- SbInSe2Te, sheet: DFT-PBE workfunction 5.5 eV
- In₂Sn₂AgAu (space group P6̄m2): DFT-PBE mass density 8.865 g/cm^3, mean nearest-neighbour distance 3.031 Å, cell parameter a 5.056 Å, c lattice constant 6.530 Å, mean bond length between the Sn site and its 14 nearest neighbours 3.333 Å
- MgCu2SiSe4 (space group Pmn21), -1.5% uniaxial strain along [100]: DFT (r2SCAN) cell parameter a 7.830 Å, lattice parameter b 6.828 Å, c lattice constant 6.532 Å, mass density 4.711 g/cm^3, mean nearest-neighbour distance 2.354 Å, minimum distance from Mg to its nearest neighbors 2.550 Å [lab value: MgCu2SiSe4 (Pmn21): a = 7.953, b = 6.797, c = 6.507 Å (single crystal, 293 K, single-crystal X-ray diffraction, on the paper's own axes); unstrained MgCu2SiSe4 (orthorhombic, Pmn21): density 4.676 g/cm³ (single crystal, calculated from X-ray cell)]
- ZrSi₃C₂Ge₂ (space group P3m1): MACE-MPA-0 (machine-learned potential) minimum optical phonon frequency ω_min at the Γ point (imaginary modes negative) 33.59 cm⁻¹